Calculated properties

* Ba2Fe2O5 [Pbam]: r²SCAN largest atomic moment 3.56 μB, magnetisation 0.00 T, lead of parallel spins over the best other order -351 meV per magnetic atom [observed: BaFeO2.5 (monoclinic vacancy-ordered perovskite, P21/c): ordered moment 3.8 μB (for Fe, 300 K, neutron powder diffraction)]
* barium lanthanum manganese selenide (BaLa2MnSe5) [I4/mcm, No. 140]: r2SCAN+rVV10 density 5.83 g/cm³, energy above competing phases -5 meV/atom, cohesive energy 5.14 eV/atom
* LuThPt2 [P21/m]: r²SCAN density 14.62 g/cm³, energy above competing phases -18 meV/atom, cohesive energy 6.77 eV/atom, states at Fermi level 0.50 per eV per atom
* Hf2Nb2BC3 [P4/mmm, No. 123]: r²SCAN formation energy -0.85 eV per atom
* barium lead tungsten oxide (Ba2PbWO6) [I4/m, No. 87]: r²SCAN formation energy -2.54 eV per atom
* cadmium zinc selenide (CdZn2Se3) [Cc, No. 9], non-spin-polarized: r2SCAN+rVV10 density 5.48 g/cm³, cohesive energy 2.92 eV/atom
* Cs2LiCrF6 [Fm-3m]: r2SCAN+U (remark: the magnetic order is undecided) largest atomic moment 2.43 μB, magnetisation 0.22 T, lead of parallel spins over the best other order -0.1 meV per magnetic atom
* hafnium manganese tin antimonide (HfMn6Sn5Sb) [P-6m2, No. 187]: r²SCAN volume 18.5 Å³ per atom
* RbFeBrCl2 [Ibam, No. 72]: r²SCAN density 3.75 g/cm³, cohesive energy 3.34 eV/atom
* Ce3Si5 [P-62m]: r²SCAN (remark: the magnetic order is undecided) largest atomic moment 0.88 μB, magnetisation 0.20 T, size of the spin polarisation at Fermi level 6 %, lead of parallel spins over the best other order 0.0 meV per magnetic atom
* potassium nickel aluminum fluoride (KNiAlF6) [P312, No. 149]: r2SCAN+rVV10 density 3.14 g/cm³, energy above competing phases 29 meV/atom, cohesive energy 4.85 eV/atom
* Bi2ThO4F2 [C2/m, No. 12]: r²SCAN density 9.10 g/cm³, energy above competing phases 45 meV/atom, cohesive energy 5.27 eV/atom